Computed values

CCSD(T)//ωB97X-D3(BJ) gives the gas-phase electron–HfH$_{2}$F$_{2}$ collision process yielding the HfHF$_{2}$⁺ fragment ion, a neutral H atom and 2 free electrons (remark: not checked against measurements) a thermochemical threshold at 0 K of 11.11 eV. B2GP-PLYP-D3(BJ)//ωB97X-D3(BJ) gives the dissociative attachment process e + HfH$_{2}$F$_{2}$ → H⁻ + HfHF$_{2}$ in the gas phase (remark: not checked against measurements) a thermochemical threshold at 0 K of 2.85 eV. scalar-relativistic PBE0 predicts that an isolated pair of neutral Se and In atoms (lowest electronic state found, spin-unrestricted) (remark: unlike r2SCAN's) has a twice the total spin projection (2S_z) at 0.6 Å of 1. RPBE predicts that α-Al has a cell length a of 4.066 Å. Experimentally, Al (Fm-3m) has a = 4.049 Å (fcc, powder XRD). r²SCAN gives a Zn atom (bonded to 4 O; 3.55 Å from the defect) at an O vacancy holding one H (charge +1; as H on metal; the missing O was bonded to 1 Ga and 2 Zn; nearest metals Zn at 1.8 Å, Zn at 2.6 Å, Ga at 3.5 Å, Zn at 3.6 Å and Zn at 3.6 Å) in a-InGaZnO$_{4}$ (remark: such values missed their lab check; a learned potential made the glass; includes a lasting rearrangement of the glass) a ⁶⁷Zn quadrupolar coupling constant C_Q of 36.9 MHz and an EFG tensor asymmetry of 0.50. CCSD(T)//ωB97X-D3(BJ) gives the dissociative attachment process e + WS$_{2}$ → S + WS⁻ in the gas phase (remark: not checked against measurements; a ground state's spin is unsure) a thermochemical threshold at 0 K of 3.53 eV. r²SCAN+rVV10 predicts that polar o-HfO$_{2}$ with 6.25% of the cations replaced by Si ((001) film at -3% biaxial strain, one quasi-random Hf30Si2O64 cell, uniform polarization reversal with the polar and spacer layers swapping roles) has an average anion displacement relative to the cations of 0.555 Å and a path-averaged effective charge of an anion of -2.01 e. r²SCAN predicts that a Ga atom (bonded to 4 O; 2.98 Å from the defect) at interstitial H (charge -1; as a hydroxyl; nearest metals Ga at 2.3 Å, Zn at 2.5 Å, Ga at 2.8 Å, Zn at 2.8 Å and Ga at 2.9 Å) in amorphous oxide with a metal composition of In:Ga:Zn = 1:3:2 (remark: not checked against measurements; a learned potential made the glass; metals trap two of the electrons, and in HSE06 such forms are almost never as stable as charge +1; without the cell's charged background, about 0.2 eV higher per unit of positive charge; with the core hole its sign may differ) has an initial-state Ga 1s core-level binding energy shift relative to the Ga average in the defect-free film of 0.08 eV and a change in the atom's initial-state Ga 1s binding energy on introducing the defect of 0.00 eV. ωB97X-D3(BJ) predicts that gaseous SiMe(NH2)2⁺ (singlet, cation of: diamido(methyl)silicon) has a ZPE of 2.484 eV. LAK on r²SCAN geometries gives the metal with the most spin at an O vacancy (charge +1) in amorphous oxide with a metal composition of In:Ga:Zn = 5:1:6 (remark: not checked against measurements; a learned potential made the glass; the isotropic part lacks core polarization; such forms are almost never the stable ones; most sites may ionize in a larger cell) an isotropic ⁶⁷Zn hyperfine coupling (mean over 4 sites where that is Zn) of 193 MHz, an isotropic ⁶⁷Zn hyperfine coupling (lowest of 4 sites where that is Zn) of 140 MHz, an isotropic ⁶⁷Zn hyperfine coupling (highest of 4 sites where that is Zn) of 259 MHz, a scatter (1σ) of the isotropic ⁶⁷Zn hyperfine coupling (over 4 sites where that is Zn) of 56 MHz, an isotropic ⁶⁹Ga hyperfine coupling (mean over 5 sites where that is Ga) of 1307 MHz and an isotropic ⁶⁹Ga hyperfine coupling (lowest of 5 sites where that is Ga) of 578 MHz. rev-vdW-DF2 predicts that the sublimation of Be(BH$_{4}$)$_{2}$ (chain structure, space group I41cd, 8 formula units per primitive cell) (remark: this method missed its lab check on differences between like compounds; this functional's sublimation energies depend on the pseudopotentials) has a static energy of sublimation ΔE$_{sub}$, phonons and molecular vibrations excluded of 82.2 kJ/mol and a solid-to-gas enthalpy change at 298 K of 75.9 kJ/mol. r²SCAN+rVV10 gives a substrate-free ZrO$_{2}$ film with a thickness of 4 cation layers, cut parallel to the (110) plane of the polar Pca21 crystal (polar axis c, bare) (remark: not checked against measurements) a specific surface energy (mean of both faces) of 1.8 J m⁻², an energy with respect to the bulk monoclinic (P21/c) phase of 1080.5 meV per cation, a parent-crystal ΔE vs. bulk monoclinic (P21/c) of 34.8 meV per cation and an abs(E$_{vac}$(top face) − E$_{vac}$(bottom face)) of 0.00 eV. r²SCAN predicts that vacancy-mediated tantalum diffusion in CuAl$_{2}$ (space group I4/mcm) (on Al's site, paired with a vacancy of Al) has a Bader charge on Ta in the most stable configuration of 0.45 e, a magnetic moment of Ta in the lowest-energy state of 0.0 μB, a defect-induced volume change upon relaxation, lowest-energy state of -11.7 Å3, a minimum Ta-Al distance in the ground state of 2.81 Å and a minimum Ta-Cu distance in the ground state of 3.03 Å. ωB97M-V//ωB97X-D3(BJ) gives gaseous CH2FO (name: fluoromethoxy radical) (remark: not checked against measurements) a VIE of 12.24 eV, an adiabatic ionisation potential (AIP) for forming the rearranged cation of 7.19 eV, a vertical first electron affinity of 2.09 eV and a vertical detachment energy of the anion of 2.95 eV. rev-vdW-DF2//r²SCAN+rVV10 gives the etch reaction LiF(s) + HI(g) → LiI(g) + HF(g) of LiF bulk phase (space group Fm-3m) (remark: only r2SCAN+rVV10 has a lab check's verdict) an overall ΔE per removed atom of 2.37 eV. r²SCAN+rVV10 gives Y,Nb co-doped antipolar orthorhombic Pbca ZrO$_{2}$ with 6.25% Y and 6.25% Nb on the cation sites (clamped to the polar phase's (001) plane at -2% biaxial strain, in its own lowest orientation, one quasi-random Zr28Y2Nb2O64 cell) an average effective coordination number of O of 3.4 and a mean bond distance of O to its bonded neighbours of 2.143 Å.